DFT results

La3SnN2 (I4/mmm) was studied in BEEF-vdW, where its density of states within about 0.2 eV of the Fermi energy equals 0.581 states/eV per atom. Within SCAN, intermetallic CdIrSn2 (Cmcm) is found to have a density of states within about 0.2 eV of the Fermi energy of 0.309 states/eV per atom. Within r²SCAN+SOC, the tantalum iron phosphide Ta6FeP2 (P-62m) (+1.12% shear strain between [1-100] and [11-20]) is found to have a density of states within about 0.2 eV of the Fermi energy of 0.645 states/eV per atom, a strain energy per atom of 0.626 meV atom⁻¹ and a shear component of the stress tensor of 1.163 GPa. Within r²SCAN, W2Ru7Ir (P3m1) is found to have a density of states within about 0.2 eV of the Fermi energy of 0.816 states/eV per atom. Within GGA-PBEsol, intermetallic Hf2Ti2IrCu (P4/mmm) (-3.6% biaxial strain in the (001) plane, other dimensions held) is found to have a density of states within about 0.2 eV of the Fermi energy of 0.465 states/eV per atom, a strain energy per atom of 54.64 meV atom⁻¹ and a mean in-plane stress (negative in compression) of -15.20 GPa. intermetallic Y2Pt3PdAl2 (P3m1) was studied in HSE12s, where its density of states within about 0.2 eV of the Fermi energy equals 0.463 states/eV per atom. Within PBEsol+SOC, intermetallic Co4Cu (I4/m) is found to have a density of states within about 0.2 eV of the Fermi energy of 0.982 states/eV per atom, a highest spin moment of any atom of 1.618 Bohr magnetons and a largest absolute orbital contribution to an atom's magnetic moment of 0.077 Bohr magnetons. Within r²SCAN, intermetallic Ta3Pt5 (Cmmm) is found to have a density of states within about 0.2 eV of the Fermi energy of 0.654 states/eV per atom. Within r²SCAN+SOC, the vanadium germanide VGe2 (I4/mmm) is found to have a density of states within about 0.2 eV of the Fermi energy of 0.408 states/eV per atom. Within rVV10, SnWS3Se (R3m) is found to have a density of states within about 0.2 eV of the Fermi energy of 0.126 states/eV per atom. Within DFT-LDA, the hafnium aluminum gallium nitride Hf6AlGaN (F-43m) (on the lattice of Hf6InGaN) is found to have a density of states within about 0.2 eV of the Fermi energy of 0.893 states/eV per atom. Within GAM, intermetallic NiRh3Co4 (P4mm) (-0.75% uniaxial strain along [110]) is found to have a density of states within about 0.2 eV of the Fermi energy of 1.234 states/eV per atom, a spin polarization ratio near the Fermi energy of -42.24 % and a highest spin moment of any atom of 1.922 Bohr magnetons. Pd2Pt2Al (I4/mmm) was studied in WC+SOC, where its density of states within about 0.2 eV of the Fermi energy equals 0.796 states/eV per atom. Within AM05, the zirconium iron antimonide Zr6FeSb2 (P-62m) is found to have a density of states within about 0.2 eV of the Fermi energy of 1.048 states/eV per atom. 1T-NbS2 (P-3m1) was studied in rev-vdW-DF2, where its density of states within about 0.2 eV of the Fermi energy equals 0.576 states/eV per atom and its average Fermi velocity equals 4.588 10⁵ m/s. InGaNSb (P3m1) (at 3 GPa) was studied in HSE, where its density of states within about 0.2 eV of the Fermi energy equals 0.202 states/eV per atom. V2TiSi2C5 (P3m1) (on the lattice of W2TiSi2C5) was studied in r²SCAN, where its density of states within about 0.2 eV of the Fermi energy equals 0.317 states/eV per atom, its spin polarization ratio near the Fermi energy equals 41.48 % and its highest spin moment of any atom equals 0.710 Bohr magnetons. Within LAK, intermetallic Sc5AgAu4 (P4/mmm) (remark: doubtful) is found to have a density of states within about 0.2 eV of the Fermi energy of 0.656 states/eV per atom. CaVCrB6 (Imm2) (+1.6% biaxial strain in the (001) plane, other dimensions held) was studied in HSE, where its density of states within about 0.2 eV of the Fermi energy equals 0.298 states/eV per atom, its strain energy per atom equals 7.571 meV atom⁻¹ and its mean in-plane stress (negative in compression) equals 7.889 GPa. Within GGA-PBEsol, Ba2Ag3Se2Te2 (I4/mmm) is found to have a density of states within about 0.2 eV of the Fermi energy of 0.138 states/eV per atom. Within r²SCAN, kravtsovite (PdAg2S) is found to have a density of states within about 0.2 eV of the Fermi energy of 0.107 states/eV per atom. L10 NiPt (P4/mmm) (+4.5% shear strain between [001] and [100]) was studied in r²SCAN, where its density of states within about 0.2 eV of the Fermi energy equals 1.003 states/eV per atom, its average Fermi velocity equals 4.078 10⁵ m/s, its spin polarization ratio near the Fermi energy equals -62.16 %, its highest spin moment of any atom equals 0.946 Bohr magnetons, its strain energy per atom equals 11.37 meV atom⁻¹ and its shear component of the stress tensor equals 6.171 GPa. In experiments on unstrained Ni0.5Pt0.5 (alloy, Fm-3m), the ordered moment is 0.28 μB (for Ni, magnetic diffuse neutron scattering). intermetallic Zr2VRh3 (Immm) was studied in r²SCAN, where its density of states within about 0.2 eV of the Fermi energy equals 0.829 states/eV per atom. Within r²SCAN, the scandium bismuth telluride Sc5BiTe4 (Immm) is found to have a density of states within about 0.2 eV of the Fermi energy of 0.677 states/eV per atom. intermetallic RuRh2Al3 (P-3m1) (on the lattice of RuNi2Al3) was studied in r²SCAN, where its density of states within about 0.2 eV of the Fermi energy equals 0.169 states/eV per atom. RuO2 (P42/mnm) (-3% biaxial strain in the (001) plane, other dimensions held) was studied in r²SCAN+rVV10, where its density of states within about 0.2 eV of the Fermi energy equals 0.460 states/eV per atom. Y3Co2Pb3 (C2/m) was studied in HSE, where its density of states within about 0.2 eV of the Fermi energy equals 0.429 states/eV per atom. Within WC, intermetallic Ca3Ag2In (P4/mmm) (remark: doubtful) is found to have a density of states within about 0.2 eV of the Fermi energy of 0.680 states/eV per atom. intermetallic Mg4CuGa (I422) (+0.8% biaxial strain in the (110) plane) was studied in vdW-DF-cx, where its density of states within about 0.2 eV of the Fermi energy equals 0.365 states/eV per atom and its mean in-plane stress (negative in compression) equals 0.866 GPa. the samarium aluminum hydride SmAlH6 (R-3m) was studied in WC, where its density of states within about 0.2 eV of the Fermi energy equals 0.606 states/eV per atom, its spin polarization ratio near the Fermi energy equals 100 % and its highest spin moment of any atom equals 5.223 Bohr magnetons. Within r²SCAN+rVV10, the rhenium telluride ReTe2 (P6_3/mmc) is found to have a density of states within about 0.2 eV of the Fermi energy of 0.703 states/eV per atom. intermetallic Ni2CuTi5 (Imm2) was studied in r²SCAN, where its density of states within about 0.2 eV of the Fermi energy equals 1.360 states/eV per atom.